DFT results

BaLaAlO4 in I4mm was studied in DFT-LDA, where its volume equals 13 Å³ per atom.
rhombohedral AgTe₂V in #166 was studied in PET-OMat-S (machine-learned potential) (remark: not the ground state), where its volume equals 24 Å³ per atom.
hexagonal IPW in #187 was studied in rev-vdW-DF2, where its volume equals 20 Å³ per atom.
Within DFT-LDA, orthorhombic Cd₂Mg₃O₅ in #71 (under biaxial strain of +3% in the (001) plane) is found to have a volume of 11 Å³ per atom.
tetragonal CrN in #139 was studied in PBE+D3(BJ), where its volume equals 9 Å³ per atom. In the lab, CrN (Fm-3m) shows a volume of 8.92 Å³/atom (diffraction).
Within PBEsol+SOC, CdHgSeTe in Pmm2 is found to have a volume of 31 Å³ per atom.
Within DFT (PBE), orthorhombic AuFeOTe in #67 (under biaxial strain of -0.75% in the (001) plane) is found to have a volume of 19 Å³ per atom.
Within DFT (PBEsol), Ru2Si in Pnma (-1% biaxial strain in the (100) plane) is found to have a volume of 13 Å³ per atom.
trigonal Al₄S₂SeTe in #156 was studied in PBE+D3(BJ), where its volume equals 24 Å³ per atom.
rhombohedral C₅GePb₄ in #160 was studied in PET-OMAD-S (machine-learned potential), where its volume equals 17 Å³ per atom.
tetragonal AlGa₂Sb₃ in #119 was studied in DFT (PBEsol), where its volume equals 29 Å³ per atom.
Within r²SCAN+rVV10, Ge2OF2 in C2/m (-1% biaxial strain in the (001) plane) is found to have a volume of 15 Å³ per atom.
Within SevenNet-0 (machine-learned potential), δ-H₂Ti is found to have a volume of 7 Å³ per atom. Experimentally, it has a volume of 7.42 Å³/atom (diffraction).
Within DFT (PBE), rhombohedral Hf₄MoN₅ in #166 is found to have a volume of 11 Å³ per atom.
Within DFT (PBEsol), tetragonal O₅SbTa in #107 is found to have a volume of 19 Å³ per atom.
Within DFT (PBEsol), cubic B₆La in #221 (under biaxial strain of +1.5% in the (001) plane) is found to have a volume of 10 Å³ per atom. Experimentally, unstrained B6La (Pm-3m) has a volume of 10.26 Å³/atom (diffraction).
fluorite-type CoSi₂ in #225 (at 6 GPa) was studied in GFN1-xTB (tight binding), where its volume equals 13 Å³ per atom. Experiment gives CoSi2 (Fm-3m) at ambient pressure a volume of 12.87 Å³/atom (diffraction).
Within MACE-MPA-0 (machine-learned potential), tetragonal AgCuZn₂ in #123 is found to have a volume of 15 Å³ per atom.
Within rVV10, monoclinic BN₂Sb in #12 is found to have a volume of 14 Å³ per atom.
monoclinic HfPtS₄ in #10 (under biaxial strain of -2.4% in the (100) plane) was studied in SevenNet-0+D3(BJ) (machine-learned potential), where its volume equals 18 Å³ per atom.
Within DFT (PBEsol), orthorhombic AlN₂OTa in #69 is found to have a volume of 12 Å³ per atom.
Within PET-OMat-S (machine-learned potential), hexagonal Ag₂S₆TeV₃ in #189 is found to have a volume of 18 Å³ per atom. Measurements on Ag2S6TeV3 (P-62m) find a volume of 17.74 Å³/atom (293 K, diffraction).
Within DFT (PBE), monoclinic AgAuPd₂ in #12 (at 15 GPa) is found to have a volume of 15 Å³ per atom.
ZrTa3Si4 in Pmm2 was studied in DFT (PBE), where its volume equals 17 Å³ per atom.